DFT results

1. Ga4NSb3 (P-4m2, tetragonal): GGA-PBEsol crystallographic density D_x 5.855 g/cm3, average nearest-neighbor distance 2.430 angstrom, a-axis lattice constant 4.040 angstrom, cell length c 11.44 angstrom, average first-shell bond length around the Ga site 2.451 angstrom
2. Sc3AlN4 (P-43m, cubic): B3LYP calculated minimum direct band gap 4.097 eV
3. TiSn3Se8 (C2/m): PBE+D3(BJ) mean atomic volume 24 Å³/atom
4. Sr2AlBiO6 (Fm-3m, cubic), at 3 gigapascals: GGA-PBEsol calculated bandgap energy 0.4 eV
5. YbC6 (P63/mmc, hexagonal), (0001)-plane biaxial strain: -0.75%: GGA-PBEsol mean atomic volume 10 Å³/atom
6. GeSi2O6 (C2, monoclinic), [100] axis strained uniaxially by +3%: PET-OMat-S (machine-learned potential) lowest zone-centre optic mode frequency (negative when imaginary) 113.7 cm-1
7. 4H-GeC (P63mc), started as P63mc: GGA-PBEsol mean atomic volume 12 Å³/atom
8. Ge7SeTe6 (R3, rhombohedral), (0001)-plane biaxial strain: -3.6%: GGA-PBEsol (remark: doubtful: it relaxed to a cell whose proportions differ from the given one's by over 8%) energy relative to the unstrained structure 21.09 meV/atom, mean in-plane stress (negative in compression) -3.513 GPa
9. NbSeTe (P-6m2, hexagonal), P-6m2 ordering, 35% unlike pairs: DFT-LDA (remark: doubtful) density of states within about 0.4 eV of the Fermi energy 0.797 states/eV per atom
10. ZrMoIr2Si2 (Pmc21), at 2 GPa: r²SCAN longest Zr–X distance (X = first-shell neighbor) 3.409 angstrom, ΔV/V -0.806 %
11. elpasolite Rb2NaScF6: DFT-LDA formation energy per atom -3.7 eV per atom
12. Na2NiVO4 (C2/m, monoclinic): GGA-PBE a-axis lattice constant 10.81 angstrom, unit-cell parameter b 3.047 angstrom, cell length c 5.178 angstrom, crystallographic density D_x 4.335 g/cm3, average nearest-neighbor distance 2.068 angstrom, cell angle beta (conventional cell) 99.52 °
13. cubic Na3Sb: GGA-PBEsol compression modulus 23 GPa
14. NbMoN2 (P-6), -1.5% uniaxial strain along [11-20]: GGA-PBEsol mean atomic volume 11 Å³/atom
15. GeSe, two-dimensional (2D) nanosheet, uniaxial strain of +1.5% parallel to the shortest primitive vector: GGA-PBE lowest zone-centre optic mode frequency (negative when imaginary) 71.40 cm-1
16. Ge3Si5 (Cmm2, orthorhombic): Tersoff (force field) mean atomic volume 21 Å³/atom
17. Sr4Ti3O10 (I4/mmm, tetragonal), [100] axis strained uniaxially by +0.8%: PET-OMat-S (machine-learned potential) energy relative to the unstrained structure 0.559 meV/atom, σ (uniaxial, tension positive) 1.743 GPa
18. GaAlNP (Pmm2, orthorhombic), (001)-plane biaxial strain: +2%: GGA-PBE energy relative to the unstrained structure 5.938 meV/atom, mean in-plane stress (negative in compression) 3.171 GPa
19. rhombohedral MoS2: HSE06@PBE calculated minimum direct band gap 2.344 eV
20. HfS2 (Pa-3, cubic): PBE+D3(BJ) energy difference ΔE with respect to the octahedral 1T phase 242.6 meV/atom
21. Mo2S3Te (Imm2, orthorhombic): PBE+D3(BJ) mean atomic volume 19 Å³/atom
22. Cd2Hg2SeTe3 (R3m, rhombohedral), (0001)-plane biaxial strain: -0.75%: Stillinger-Weber (force field) mean atomic volume 32 Å³/atom
23. Ni (Im-3m, cubic): GGA-PBEsol mean atomic volume 10 Å³/atom [observed: Ni (Fm-3m): volume = 10.94 Å³/atom (diffraction)]
24. WMo3Te8 (Imm2, orthorhombic), +2.4% strain along [010], no Poisson relaxation: rev-vdW-DF2 (remark: doubtful) hole effective mass (harmonic mean over directions) 0.697 m_0